At the r²SCAN+rVV10 level, L21 ScPd2Ga shows a volume of 15.7 A^3/atom. Measurements on it find a volume of 15.97 Å³/atom (diffraction).

At the r²SCAN+rVV10 level, PbGa2S4 (space group #79) shows a volume of 23.1 A^3/atom.

According to r²SCAN+rVV10, Ba3WO3N2 (space group #9) has a volume of 18.2 A^3/atom.

According to r2SCAN, Hf6Be23 (space group Fm-3m) has a volume of 10.8 A^3/atom.

At the r²SCAN+rVV10 level, Cd3Se2Br2 (space group #26) shows a volume of 31.1 A^3/atom.

At the r²SCAN+rVV10 level, Na4H2Cl (space group #166) shows a volume of 19.8 A^3/atom.

At the r²SCAN+rVV10 level, Ca3GeSe4 (space group #31) shows a volume of 25.1 A^3/atom.

At the r2SCAN level, Ti2Sn (space group P63/mmc) shows a volume of 18.2 A^3/atom. When Ti2Sn (P63/mmc) is measured, the volume is 17.81 Å³/atom (diffraction).

At the r²SCAN+rVV10 level, YSb2O4I (space group #123) shows a volume of 17.1 A^3/atom.

At the r2SCAN level, cubic Laves phase MgCu2 shows a volume of 14.0 A^3/atom. In the lab, it shows a volume of 14.42 Å³/atom (diffraction).

According to r2SCAN, La2Zn5Pb (space group #63) has a volume of 21.9 A^3/atom. As measured, it has a volume of 21.98 Å³/atom (200 K, diffraction).

At the r2SCAN level, Ca2MgPN (space group #46) shows a volume of 18.6 A^3/atom.

According to r2SCAN, YZr2 (space group #191) has a volume of 25.7 A^3/atom.

At the r2SCAN level, Li2ZnAl2O5 (space group P21) shows a volume of 10.4 A^3/atom.

According to r2SCAN, LiNpO4 (space group #166) has a volume of 11.2 A^3/atom.

According to r²SCAN+rVV10, TlClO3 (space group R3m) (no spin) has a volume of 16.3 A^3/atom.

According to r2SCAN, NaMg2Sn2 (space group #164) has a volume of 27.1 A^3/atom.

At the r²SCAN+rVV10 level, LiBePO4 (lithium beryllium phosphate) (space group #181) shows a volume of 10.6 A^3/atom.

According to r2SCAN, Cs2UO4 (caesium uranate) (space group #139) has a volume of 20.7 A^3/atom.

At the r2SCAN level, Li2Ge (space group #191) shows a volume of 14.8 A^3/atom.

According to r2SCAN, MoNi2B (space group #62) has a volume of 10.3 A^3/atom.

At the r2SCAN level, RhPdZn2 (space group #225) shows a volume of 13.5 A^3/atom.

At the r²SCAN+rVV10 level, 1T-platinum ditelluride shows a volume of 25.0 A^3/atom. When PtTe2 (P-3m1) is measured, the volume is 24.43 Å³/atom (diffraction).

At the r²SCAN+D4 level, WOCl3 (tungsten(V) oxytrichloride) (space group #44) shows a volume of 22.8 A^3/atom.